DFT (PBEsol) run on Pr2O2S (space group P-3m1) finished: E_f = -3.1 eV/atom [experiment: formation enthalpy = -1743 kJ/mol (powder, average of compiled experimental values)]
MS0 run on ZrPt2S2Se4 (space group P-3m1) (remark: doubtful: it includes the strain energy of another functional's geometry) finished: E_f = -0.8 eV/atom
r2SCAN meta-GGA run on Hf3Rh (space group Pm-3n) finished: E_f = -0.3 eV/atom
DFT (PBEsol) run on Co4In3Ni3 (space group P3m1) finished: E_f = 0.4 eV/atom
OFR2 run on WCu7 (space group Fm-3m) (remark: doubtful: it includes the strain energy of another functional's geometry) finished: E_f = 0.3 eV/atom
HSE06 hybrid DFT run on CaNi2Pd2In6 (space group Amm2) (remark: doubtful: it includes the strain energy of another functional's geometry) finished: E_f = -0.4 eV/atom
MS1 run on KZn4As3 (space group P4/mmm) finished: E_f = -0.3 eV/atom
PET-OMat-S (machine-learned potential) run on Mo4Ru5Al (space group P4/mmm) finished: E_f = -0.1 eV/atom
r2SCAN meta-GGA run on Au2Si (space group Fm-3m) finished: E_f = 0.0 eV/atom
DFT (PBEsol) run on LaPtPb2 (space group P4/nmm) finished: E_f = -0.6 eV/atom
PET-OMAD-S (machine-learned potential) run on Ag4Ge (space group P4/nbm) finished: E_f = 0.1 eV/atom
DFT (PBEsol) run on Cu2MnTiS4 (space group Fmm2) finished: E_f = -0.7 eV/atom